DFT results

Zn3Hf (#194) by LDA (VWN) → computed band gap 0.00 eV
Sn3HfO8 (#65), at p = 4.5 GPa by PBEsol → computed band gap 1.06 eV
Zr2Ta3C3Si2 (#160), in the unit cell of Ta3Ti2C3Si2 by PBEsol → computed band gap 0.00 eV
ordered Sn0.25Si0.75C (#215), -0.5% axial strain in the [111] direction by GW (G0W0 from PBE) → computed band gap 2.44 eV
Tl2Ga2S3Se (Pm) by HSE06@PBE → computed band gap 1.66 eV
Hg2CdMgS4 (#25), in the unit cell of MgCdHg2Se4 by HSE06@PBE → computed band gap 1.28 eV
GaBiO3 (#167) by HSE06 → computed band gap 3.46 eV
InGaO3 (#161) by GW (G0W0 from PBEsol) → computed band gap 3.13 eV [measured: InGaO3 (β-Ga2O3 type, C2/m): band gap = 3.3 eV (approximate)]
Mg3AlGaO6 (R3m) by PBE → computed band gap 2.74 eV
ScSbO4 (#141), in the unit cell of ScPO4 by r2SCAN → computed band gap 3.23 eV
Al2CuNi (#123), +1% axial strain in the [001] direction by r2SCAN → computed band gap 0.00 eV
zinc-blende BP, -3% [110] uniaxial strain, lateral dimensions fixed by GW (G0W0 from PBEsol) → computed band gap 1.60 eV [measured: unstrained BP (F-43m): band gap = 2.1 eV]
WC-type MoP, +3.6% (0001) biaxial strain, out-of-plane dimension fixed by r2SCAN → computed band gap 0.00 eV [measured: unstrained MoP (P-6m2): band gap = 0 eV (a metal, no gap)]
WP (#187), in the unit cell of NbP by PBEsol → computed band gap 0.00 eV [measured: unstrained WP (B31, Pnma): band gap = 0 eV (a metal, no gap)]
ZrTe3 (#11) by HSE06 → computed band gap 0.00 eV [measured: band gap = 0 eV (monoclinic, a metal, no gap)]
GaGeInO4 (R3m) by B3LYP → computed band gap 2.42 eV
InAlAsBi (Pm) by PBE+D3 → computed band gap 0.00 eV
ZnHgSeTe (#156), in the unit cell of CdZnSeTe by HSE06 → computed band gap 0.57 eV
ordered W0.25Mo0.75 (#10), (001) biaxial strain, ε = +0.75% by PBE → computed band gap 0.00 eV
Cd5ZnO6 (P-3m1) by HSE06 → computed band gap 1.02 eV [measured: Cd5ZnO6 (alloy, Fm-3m): optical gap = 2.88 eV (film, optical absorption)]
I, 2D sheet by WC → computed band gap 0.00 eV
PbCsBr2I (#38), +3% axial strain in the [100] direction by HSE06@PBE → computed band gap 1.99 eV
Ni3Co2Si10 (#139) by LAK → computed band gap 0.00 eV
tetragonal AgI (#129) by HSE06@PBE → computed band gap 2.19 eV [measured: AgI (P63mc): band gap = 2.8 eV]